Mg3Ir2RhSn3 [P-62m] by SG4 → density of states within about 0.2 eV of the Fermi energy 0.465 states/eV per atom
Ba2AuCu [Amm2] by PET-MAD-S 1.6 (machine-learned potential) → average volume per atom 32.3 Å³/atom
KInW2O8 [P-3m1], cell parameters taken from RbInW2O8 by GW (G0W0@r2SCAN) → computed minimum vertical band gap 6.912 eV
YAl3 [R-3m] by r2SCAN meta-GGA → bulk modulus K 83 GPa
BaCuAlSi2 [I-4m2] by HISS → softest optical mode frequency at q = 0 (negative if unstable) -32.41 cm⁻¹
WNi6Sn [P4/mmm] by HSE06 hybrid DFT → softest optical mode frequency at q = 0 (negative if unstable) 106.0 cm⁻¹
HgTe [F-43m], +2.4% biaxial strain in the (001) plane by LAK → average volume per atom 38.5 Å³/atom; vs experimental value: unstrained HgTe (F-43m): volume 33.70 Å³/atom (diffraction)
LaCuAuGe2 [F222] by HSE06 hybrid DFT → density of states within about 0.4 eV of the Fermi energy 0.215 states/eV per atom